DFT results

ordered CrP<sub>0.5</sub>As<sub>0.5</sub> (Pmn2<sub>1</sub>, orthorhombic) was studied in MACE-MPA-0 (machine-learned potential), where its shear modulus (VRH average) equals 94.55 GPa and its Young's modulus E in the Hill approximation equals 228.1 GPa.
Within DFT (PBE), InBPAs (P-4m2, tetragonal) is found to have a shear modulus (VRH average) of 40.13 GPa, a Young's modulus E in the Hill approximation of 103.7 GPa, a c<sub>11</sub> of 132.8 GPa, a c<sub>12</sub> of 52.21 GPa, a c<sub>13</sub> of 55.72 GPa and a c<sub>33</sub> of 156.9 GPa.
MoNbTe<sub>3</sub> (P2<sub>1</sub>/m, monoclinic) was studied in PET-MAD-S 1.6 (machine-learned potential), where its shear modulus (VRH average) equals 32.17 GPa, its Young's modulus E in the Hill approximation equals 81.74 GPa, its ν<sub>VRH</sub> equals 0.270, its speed of sound (longitudinal, polycrystalline) equals 3.637 km/s, its transverse elastic wave velocity in the polycrystal equals 2.041 km/s and its elastic Debye temperature θ<sub>D</sub> equals 232.6 K.
GaIn<sub>2</sub>Sb<sub>3</sub> (Imm2, orthorhombic) was studied in DFT (r2SCAN), where its shear modulus (VRH average) equals 25.13 GPa, its Young's modulus E in the Hill approximation equals 63.71 GPa, its ν<sub>VRH</sub> equals 0.267, its empirically estimated Vickers hardness equals 3.795 GPa, its speed of sound (longitudinal, polycrystalline) equals 3.767 km/s and its transverse elastic wave velocity in the polycrystal equals 2.123 km/s.
Within PET-OMat-S (machine-learned potential), HfVN2 (P4/mmm) (remark: not the ground state) is found to have a shear modulus (VRH average) of 133.1 GPa, a Young's modulus E in the Hill approximation of 336.8 GPa, a c<sub>11</sub> of 409.8 GPa, a c<sub>12</sub> of 198.4 GPa, a c<sub>13</sub> of 98.55 GPa and a c<sub>33</sub> of 541.5 GPa.
Within PET-OMAD-S (machine-learned potential), TaTi<sub>3</sub>Si<sub>2</sub>Ge<sub>2</sub> (Pmmm, orthorhombic) is found to have a shear modulus (VRH average) of 45.20 GPa, a Young's modulus E in the Hill approximation of 122.3 GPa, a ν<sub>VRH</sub> of 0.353, a speed of sound (longitudinal, polycrystalline) of 5.263 km/s, a transverse elastic wave velocity in the polycrystal of 2.509 km/s and an elastic Debye temperature θ<sub>D</sub> of 339.1 K.
ordered Ba<sub>0.5</sub>Sr<sub>0.5</sub>NbO<sub>3</sub> (P4/mmm, tetragonal) was studied in MACE-MPA-0 (machine-learned potential), where its shear modulus (VRH average) equals 72.54 GPa, its Young's modulus E in the Hill approximation equals 189.5 GPa, its c<sub>11</sub> equals 310.1 GPa, its c<sub>12</sub> equals 91.00 GPa, its c<sub>13</sub> equals 88.90 GPa and its c<sub>33</sub> equals 307.8 GPa.
Within DFT-LDA, hexagonal BN (input structure in space group P63/mmc) is found to have a shear modulus (VRH average) of 95.67 GPa, a Young's modulus E in the Hill approximation of 234.7 GPa and a ΔE relative to P-6m2 of 2.14 meV atom⁻¹. When it is measured, the Young's modulus is 35 GPa (hexagonal, ceramic, hot-pressed, perpendicular to pressing direction). When BN (zincblende, F-43m) is measured, the shear modulus is 399 GPa (single crystal, Brillouin scattering).
InAs (P6<sub>3</sub>mc, hexagonal) (using the InSb cell parameters) was studied in PBE+D3(BJ) (remark: doubtful), where its shear modulus (VRH average) equals 19.70 GPa, its Young's modulus E in the Hill approximation equals 42.26 GPa, its c<sub>11</sub> equals 44.37 GPa, its c<sub>12</sub> equals 5.90 GPa, its c<sub>13</sub> equals -0.68 GPa and its c<sub>33</sub> equals 50.37 GPa. In the lab, unstrained InAs (F-43m) shows a Young's modulus of 74 GPa. In the lab, unstrained InAs (zincblende, F-43m) shows a shear modulus of 31.4 GPa (isotropic polycrystal average).
ordered Cs<sub>0.5</sub>Li<sub>0.5</sub>TaO<sub>3</sub> (Pmm2, orthorhombic) was studied in SevenNet-0 (machine-learned potential), where its shear modulus (VRH average) equals 22.81 GPa and its Young's modulus E in the Hill approximation equals 55.98 GPa.
CdI2-type HfSe<sub>2</sub> was studied in DFT-LDA, where its shear modulus (VRH average) equals 29.33 GPa, its Young's modulus E in the Hill approximation equals 70.60 GPa, its c<sub>11</sub> equals 128.2 GPa, its c<sub>12</sub> equals 24.74 GPa, its c<sub>13</sub> equals 9.34 GPa and its c<sub>33</sub> equals 52.16 GPa.
Within PET-OMat-S (machine-learned potential), CrTaN<sub>2</sub> (P3m1, trigonal) is found to have a shear modulus (VRH average) of 43.38 GPa, a Young's modulus E in the Hill approximation of 121.5 GPa, a c<sub>11</sub> of 268.6 GPa, a c<sub>12</sub> of 180.3 GPa, a c<sub>13</sub> of 149.8 GPa and a c<sub>33</sub> of 331.2 GPa.
Within PET-OMat-S (machine-learned potential), NiCoRu (I4mm, tetragonal) is found to have a shear modulus (VRH average) of 111.6 GPa, a Young's modulus E in the Hill approximation of 279.4 GPa, a c<sub>11</sub> of 355.9 GPa, a c<sub>12</sub> of 75.03 GPa, a c<sub>13</sub> of 145.5 GPa and a c<sub>33</sub> of 248.6 GPa.
Within GFN1-xTB (tight binding), ZrSe<sub>2</sub> (I4<sub>1</sub>/amd, tetragonal) is found to have a shear modulus (VRH average) of 25.93 GPa, a Young's modulus E in the Hill approximation of 65.60 GPa, a ΔE relative to P21/c of 4.80 meV atom⁻¹, a ν<sub>VRH</sub> of 0.265 and a speed of sound (longitudinal, polycrystalline) of 3.905 km/s.
ZrN (Fm-3m, cubic) (using the TiN cell parameters) was studied in PET-MAD-S 1.6 (machine-learned potential), where its shear modulus (VRH average) equals 230.3 GPa, its Young's modulus E in the Hill approximation equals 616.5 GPa, its c<sub>11</sub> equals 1445 GPa, its c<sub>12</sub> equals 232.2 GPa, its c<sub>44</sub> equals 104.0 GPa and its ν<sub>VRH</sub> equals 0.339. When unstrained ZrN (cubic rocksalt, Fm-3m) is measured, the shear modulus is 157 GPa. When unstrained ZrN (fcc, Fm-3m) is measured, the Young's modulus is 510 GPa.
zinc-blende InSb (F-43m) was studied in DFT (r2SCAN), where its shear modulus (VRH average) equals 22.41 GPa, its Young's modulus E in the Hill approximation equals 57.33 GPa, its c<sub>11</sub> equals 63.20 GPa, its c<sub>12</sub> equals 33.24 GPa, its c<sub>44</sub> equals 29.37 GPa and its ν<sub>VRH</sub> equals 0.279. In experiments on it, the shear modulus is 24.2 GPa (zincblende, isotropic polycrystal average), the Young's modulus is 61.9 GPa (zincblende, isotropic polycrystal average), the C11 is 69.2 GPa, the C12 is 36.7 GPa (ZnS type, single crystal, adiabatic), the C44 is 30.2 GPa (cubic, single crystal, 298 K) and the Poisson's ratio is 0.27 (sphalerite).